Q: What does rVV10 give for MgNbVO2F8 [Cm] (+1.2% uniaxial strain along [100])?
A: The atomic volume is 15.2 Å3/atom.

Q: What does PET-OMat-S+D3(BJ) (machine-learned potential) give for ordered In0.125Al0.875As0.625Sb0.375 [R3m]?
A: The elastic modulus C44 is 27.62 GPa, the polycrystalline Poisson's ratio ν (Hill average) is 0.281, the empirically estimated Vickers hardness is 4.739 GPa, the longitudinal sound velocity vl (polycrystalline) is 4.949 km/s, the transverse wave speed cT in a polycrystalline solid is 2.732 km/s and the Debye characteristic temperature from elastic data is 306.9 K.

Task: estimate the DFT (PBEsol) result for BaPtSe6 [P-1].
Answer: formation energy per atom -0.53 eV/atom

Task: estimate the DFT (PBEsol) result for InSc2Zn [P4/mmm].
Answer: formation energy per atom -0.45 eV/atom

Task: estimate the DFT-LDA result for MgPtSn [F-43m].
Answer: atomic volume 20.2 Å3/atom

Q: What does r2SCAN meta-GGA give for TiAl3-type Pt3V (+3% biaxial strain parallel to (100), zero out-of-plane strain)?
A: The minimum optical phonon frequency ω_min at the Γ point (imaginary modes negative) is 88.68 cm^-1.

Q: What does r2SCAN meta-GGA give for AgF6Sn [P-1]?
A: The minimum optical phonon frequency ω_min at the Γ point (imaginary modes negative) is 84.32 cm^-1.

Q: What does DFT (PBEsol) give for Au3Pd [Pmm2]?
A: The formation energy per atom is -0.05 eV/atom.
In the lab, Au3Pd (alloy, Fm-3m) shows a formation enthalpy of -32 kJ/mol (298 K, direct reaction calorimetry).